Computed values

| formula | symmetry | case | method | volume [Å3/atom] | measured |
|---|---|---|---|---|---|
| Mg$_{3}$S$_{2}$Se | #156 | - | PBEsol | 24 | - |
| MnSe | R-3m | - | MACE-MPA-0 (machine-learned potential) | 20 | MnSe (P63mc): volume = 24.70 Å³/atom (diffraction) |
| CoPt$_{2}$NiSi$_{2}$ | #160 | at 10 GPa | r²SCAN | 13 | - |
| ZrNb3 | Cmmm | -2.4% biaxial strain in the (001) plane | PET-OMat-S (machine-learned potential) | 19 | - |
| Cu$_{2}$NiSn | #225 | - | TPSS | 13 | volume = 13.26 Å³/atom (diffraction) |
| RuNi$_{2}$Si$_{6}$ | #164 | - | PBEsol | 14 | - |
| Co5Cu3 | Fmm2 | - | PBEsol | 11 | - |
| rock-salt ScBi | Fm-3m | +1% uniaxial strain along [111] | r²SCAN | 27 | - |
| Pb$_{2}$TiVO$_{6}$ | #123 | - | r²SCAN | 12 | - |
| Co3Al5 | Pm | +1% biaxial strain in the (001) plane | PBEsol | 13 | - |
| WMoS2Se2 | P-6m2 | +3.6% biaxial strain in the (0001) plane | MACE-MPA-0+D3(BJ) (machine-learned potential) | 20 | - |
| Mg4ZnO5 | R-3m | -0.5% uniaxial strain along [0001] | PBEsol | 9 | - |
| CuPtNiGa | #216 | - | SevenNet-l3i5 (machine-learned potential) | 13 | - |
| Cs$_{2}$Zn$_{3}$N$_{2}$Se | #191 | - | LDA | 27 | - |
| ordered ZnSe$_{0.25}$S$_{0.75}$ | #215 | at 5 GPa | PBE+U | 20 | - |
| NbV | #65 | +1.2% biaxial strain in the (010) plane | MACE-MPA-0 (machine-learned potential) | 16 | - |